First-principles data

compound & space group & lab value & theory & cell volume per atom [Å3/atom] \\
\hline
Cl4Mg2Na3P & R-3m, No. 166 & - & r²SCAN+rVV10 & 22.5 \\
AlCu2Mg & Fm-3m, No. 225 & - & DFT-PBE & 14.3 \\
AsCaCs & P4/nmm, No. 129 & - & DFT-PBE & 37.8 \\
Be15Cu2Sc2 & R-3m, No. 166 & - & DFT (r2SCAN) & 9.8 \\
orthorhombic lanthanum gallate & Pnma, No. 62 & volume 11.78 Å³/atom (diffraction) & DFT (r2SCAN) & 11.8 \\
K4MnPtS4 & C2/c, No. 15 & - & DFT (r2SCAN) & 25.1 \\
AgBiOS & P4/nmm, No. 129 & - & DFT (r2SCAN) & 17.9 \\
CdCs2SnTe4 & I-42m, No. 121 & - & r²SCAN+rVV10 & 38.8 \\
CuMn2Sb2 & P-6m2, No. 187 & - & r²SCAN+rVV10 & 19.1 \\
CrMnO3 & Ibca, No. 73 & - & r²SCAN+U & 10.3 \\
RbBiO2 & C2/c & - & r²SCAN+rVV10 & 20.5 \\
lanthanum aluminum germanide (LaAlGe) & I4_1md, No. 109 & volume 23.23 Å³/atom (diffraction) & DFT (r2SCAN) & 23.6 \\
Ta2Ir6B & Fm-3m & - & DFT-PBE & 14.4 \\
AsCaCd2P & P2/m, No. 10 & - & HSEsol & 22.6 \\
FeK3MnS4 & P2_12_12_1, No. 19 & - & r²SCAN+rVV10 & 24.9 \\
Be15Hf6Os8 & Fm-3m, No. 225 & - & DFT (r2SCAN) & 12.7 \\